How well do first-principles methods describe HfV6Sn6 (P6/mmm)?

Lattice constant a
- lab: 5.457 Å (single crystal, 295 K, single-crystal X-ray diffraction)
- calculated, r²SCAN: 5.415 Å

Lattice constant c
- lab: 9.168 Å (single crystal, 295 K, single-crystal X-ray diffraction)
- calculated, r²SCAN: 9.174 Å